Calculated properties

CdAu5Ag2 (Immm) by MS-PBEl (remark: doubtful: it includes the strain energy of another functional's geometry) -> formation energy -0.1 eV/atom
InGaAsSb (R3m) by r²SCAN -> density of states within about 0.2 eV of the Fermi level 0.072 states/eV per atom
Pb4SSe2Te (P4/mmm), under biaxial strain of +1% in the (001) plane by HSE -> calculated smallest direct gap 0.642 eV
Sc3CoAl3SiGe (P-6) by SCAN -> density of states within about 0.4 eV of the Fermi level 0.325 states/eV per atom
CeSeH (P6_3/mmc) by GGA-PBEsol -> lowest optical phonon at the zone centre (negative if imaginary) 98.72 cm⁻¹
ordered Nb3Mo0.5W1.5 (Amm2) by HISS -> volume 17 Å³/atom
LiAgTa2Se6 (R3) by MACE-MPA-0 (machine-learned potential) -> volume 23 Å³/atom
CaAl2Te4 (P4/nbm), +1% biaxial strain in the (001) plane by GGA-PBEsol -> calculated smallest direct gap 1.163 eV
Rb2Cu2HfS4 (C222), uniaxial strain ∥ [001]: +1.5% by GGA-PBEsol -> volume 24 Å³/atom
Ga3GeSe2 (Immm) by HSE -> volume 20 Å³/atom
Ti4AgSiN2 (P-6m2) by GGA-PBEsol -> calculated band gap 0.0 eV
PdCu2 (C2/m) by r²SCAN -> lattice constant a 8.026 Å, lattice constant b 3.788 Å, lattice constant c 5.194 Å, density 10.18 g/cm³, mean distance to the nearest neighbour 2.560 Å, β of the conventional cell 105.2 °
ordered Si0.5Ge0.5O2 (P1), under biaxial strain of +0.5% in the (100) plane by GGA-PBEsol -> volume 13 Å³/atom
CS2 (carbon disulfide) (Cmce), pressurized to 6 GPa by rev-vdW-DF2 (remark: without LO-TO splitting) -> highest zone-center phonon 1520 cm-1 [measured: CS2 (Cmce) at ambient pressure: highest zone-centre phonon 1530 cm⁻¹ (ATR infrared)]
Ba2SCl2 (P-3m1) by rVV10 -> lowest optical phonon at the zone centre (negative if imaginary) 64.04 cm⁻¹
BaAlGaSe4 (Ama2) by GGA-PBEsol -> hole mass (harmonic mean over directions) 0.637 m_e, shear modulus (Hill average) 16.96 GPa, Young's modulus (Hill average) 42.88 GPa, highest zone-centre vibration of the computed cell 383.9 cm⁻¹, energy of mixing from BaGa2Se4 and BaAl2Se4 in the Cccm structure 1.108 meV/atom, Poisson's ratio (Hill average) 0.264
LaY2Au2Zn (I4mm) by r²SCAN -> volume 24 Å³/atom
γ-GeTe (Pnma) by GGA-PBEsol -> volume 26 Å³/atom [measured: GeTe (Fm-3m): volume 26.81 Å³/atom (diffraction)]
LuY2Cu (P4/mmm), using the LaY2Cu cell parameters by GGA-PBEsol -> density of states within about 0.2 eV of the Fermi level 1.492 states/eV per atom, mean Fermi velocity 2.406 10⁵ m/s, Drude plasma energy (mean over directions) 3.392 eV, Drude plasma energy (in the basal plane) 3.873 eV, Drude plasma energy (along c) 2.128 eV, resistivity times mean free path, ρλ (mean over directions) 13.98 10⁻¹⁶ Ω m²
2H delafossite cuprous aluminate by r²SCAN -> lattice constant a 2.843 Å, lattice constant c 11.32 Å, density 5.138 g/cm³, mean distance to the nearest neighbour 1.875 Å, shortest distance from Al to its first shell of neighbours 1.903 Å, longest distance from Al to its first shell of neighbours 1.903 Å [measured: a = 2.858, c = 11.293 Å (diffraction); CuAlO2 (rhombohedral, R-3m): density 5.104 g/cm³ (X-ray)]
LaZr2Ir2 (I4/mmm), at 1 GPa by GGA-PBEsol -> lowest optical phonon at the zone centre (negative if imaginary) 77.08 cm⁻¹
Cs3CuF6 (P-1), pressurized to 6 GPa by HSE -> calculated band gap 3.9 eV
CsIF6 (cesium hexafluoroiodate(V)) (R-3) by PET-MAD-S 1.6 (machine-learned potential) -> bulk modulus 14 GPa
CaC2-type barium peroxide, uniaxial strain ∥ [001]: +1.5% by r²SCAN (remark: doubtful: two programs disagree under PBEsol) -> lattice constant c 6.961 Å, shortest distance from Ba to its first shell of neighbours 2.738 Å [measured: unstrained BaO2 (I4/mmm): a = 3.802, c = 6.779 Å (diffraction)]
Ti2Cr (Cmcm), under biaxial strain of -1.5% in the (001) plane by SOGGA -> volume 14 Å³/atom
La4Ag3Zn (P4/mmm), pressurized to 8 GPa by GGA-PBEsol -> lowest optical phonon at the zone centre (negative if imaginary) 44.73 cm⁻¹
AgBS2 (I-42d), under biaxial strain of -1% in the (001) plane by HSE -> calculated band gap 3.0 eV
TiV2C2 (Immm) by r²SCAN -> formation energy -0.8 eV/atom
K2HfF4BrCl (Cm) by LDA (remark: doubtful: it includes the strain energy of another functional's geometry) -> energy of mixing from K2HfF4Cl2 and K2HfF4Br2 in the C2/m structure -3.243 meV/atom
Cd2Hg2ZnS5 (R3m) by r²SCAN -> hole mass (harmonic mean over directions) 0.249 m_e
Ca5MgSSe5 (Cm) by evGW@r2SCAN -> calculated smallest direct gap 4.860 eV
Ta2W3Ge (R-3m) by r²SCAN -> volume 17 Å³/atom